Computed values

When In2BN3 (Cmc2_1) is calculated with HSE06@PBE, the calculated minimum direct band gap is 2.255 eV.
When 19H-SiC (+3% (0001) biaxial strain) is calculated with r²SCAN, the calculated minimum direct band gap is 3.437 eV. Experiment gives unstrained SiC (cubic, F-43m) a smallest direct gap of 6.0 eV (300 K).
We ran r²SCAN on TiSi2O6 (C222) (+1.5% (001) biaxial strain) and found that its calculated minimum direct band gap is 4.638 eV.
We ran HSE on HgCdSeTe (R3m) and found that its calculated minimum direct band gap is 0.416 eV.
When ordered Cd0.25Hg0.25Zn0.5S (Cm) (-2% (100) biaxial strain) is calculated with HSE06@PBE, the calculated minimum direct band gap is 1.838 eV.
We ran PBE0@PBE on GeO2 (Cc) and found that its calculated minimum direct band gap is 5.792 eV. In experiments on GeO2 (rutile, P42/mnm), the band gap is 4.6 eV (single crystal, spectroscopic ellipsometry).
When MgZnSiO4 (Imma) is calculated with HSE06@PBE, the calculated minimum direct band gap is 5.207 eV.
We ran PBE0@PBE on ordered Li2CdSn0.5Ge0.5S4 (Pm) (at 1 gigapascals) and found that its calculated minimum direct band gap is 3.943 eV.